Calculated properties

PTaO₄ (space group Cmmm), uniaxial [010] strain of +1% | PET-OMAD-S (machine-learned potential) | lowest optical phonon at the zone centre (negative if imaginary): 159.4 cm⁻¹
PtSe₂, atomically thin sheet | HSE06@PBE | ionization potential: 6.06 eV
gamma′-Fe₄C, ferromagnetic configuration | PBE | lattice constant a: 3.781 Å | density: 7.232 g/cm³ | mean distance to the nearest neighbour: 2.047 Å
Nb₃MoSe₈ (space group Pmm2), (010) in-plane biaxial strain of +3%, no out-of-plane cell relaxation | r²SCAN | calculated band gap: 0.00 eV
Pt₄SeS₇, atomically thin sheet, biaxial strain ε_∥ = +1% | r²SCAN | hole mass (harmonic mean over directions): 0.781 m_e | energy relative to the unstrained cell: 2.598 meV/atom | mean in-plane stress, positive in tension: 1.171 N/m
fluorite-type AuGa₂ | PBEsol | volume: 18.8 Å³/atom [observed: volume 18.57 Å³/atom (diffraction)]
PbSiGe6 (space group Amm2) | GFN1-xTB (tight binding) | volume: 26.0 Å³/atom
WMoS2Se2 (space group P-6m2), -3.6% biaxial strain in the (0001) plane | HSE06@PBE | calculated band gap: 1.38 eV [observed: WMoS2Se2 (alloy, P63/mmc): optical gap 1.74 eV (nanostructure, UV-Vis absorbance)]
Ti (space group Im3̄m) | MACE-MPA-0 (machine-learned potential) | volume: 17.0 Å³/atom [observed: volume 17.68 Å³/atom (298 K, diffraction)]
BaPbHf₂O₆ (space group P4/mmm), (110) in-plane biaxial strain of +0.75% | MACE-MPA-0 (machine-learned potential) | energy relative to the unstrained cell: 1.569 meV/atom | mean in-plane stress, positive in tension: 2.267 GPa
BaCaTi₂O₆ (space group Pmm2) | rigid-ion Morse (force field) (remark: doubtful) | volume: 12.1 Å³/atom
Ba2ZrSnO6 (space group P4/mmm) | WC | formation energy: -2.95 eV/atom
MnRhGe (space group P6̄2m), uniaxial [11̄00] strain of -3% | PBEsol | magnetic moment: 1.27 μB/atom
HfMoO₅ (space group Pmn2₁), uniaxial [010] strain of +2.4% | PBE | hole mass (harmonic mean over directions): 1.644 m_e | energy relative to the unstrained cell: 6.123 meV/atom | uniaxial stress, positive in tension: 5.888 GPa
In₆Sn (space group C2/m), (001) in-plane biaxial strain of +1.5%, no out-of-plane cell relaxation | PBE | calculated band gap: 0.00 eV
Ba₃Ti₂PbO₉ (space group Amm2) | PBE | electron effective mass: 0.55 m_e
Hf4Ni7Ge6 (space group Im-3m) | MACE-MPA-0 (machine-learned potential) | longitudinal speed of sound in a polycrystal: 4.999 km/s | transverse speed of sound in a polycrystal: 2.762 km/s | elastic Debye temperature: 375.6 K
Pt3Al (space group Pm-3m) | PBEsol | volume: 14.5 Å³/atom
Mg₂Pb (space group Fm3̄m), +3% [001] uniaxial strain, lateral dimensions fixed | WC+SOC | density of states within about 0.2 eV of the Fermi level: 0.153 states/eV per atom | mean Fermi velocity: 5.186 10⁵ m/s
Zr₂CN (space group Pmmm) | PBEsol | calculated band gap: 0.00 eV
B1 TiC | r²SCAN | volume: 10.2 Å³/atom [observed: volume 10.13 Å³/atom (diffraction)]
α-quartz SiO₂ | PBE (remark: doubtful: it includes the strain energy of another functional's geometry) | energy relative to the I-4m2 structure: -32.75 meV/atom
W2Co2CS (space group Pmn21), +3% uniaxial strain along [010] | PBE | calculated band gap: 0.00 eV
InGaSe₂, atomically thin sheet, ε = +3.2% along the shortest lattice translation, zero transverse strain | HSE03 (remark: doubtful) | ionization potential: 6.19 eV
AgCu₃O₂ (space group Cmce), (001) in-plane biaxial strain of +2% | PBE | electron effective mass: 1.91 m_e
InSc₂BN₄ (space group Cm), (010) in-plane biaxial strain of -0.75% | PBEsol (remark: doubtful) | mean electronic relative permittivity: 8.126 | long-wavelength refractive index (mean over directions): 2.850
HfZr3O8 (space group R-3m) | PBEsol | electron effective mass: 0.81 m_e
Mg₂PtO₄ (space group Imma) | LDA | calculated smallest direct gap: 1.109 eV
CaZn5O6 (space group P31m) | MACE-MPA-0 (machine-learned potential) | bulk modulus: 115 GPa
Ba₂NbSnO₆ (space group P4/mmm) | PBEsol | volume: 14.3 Å³/atom
InGaPSb (space group P3m1), +2.4% biaxial strain in the (0001) plane | MACE-MPA-0+D3(BJ) (machine-learned potential) | energy relative to the unstrained cell: 11.31 meV/atom | mean in-plane stress, positive in tension: 2.658 GPa
Pb₂ZrNbO₆ (space group P4/mmm), uniaxial [100] strain of -2.4% | PET-OMAD-S (machine-learned potential) | volume: 13.6 Å³/atom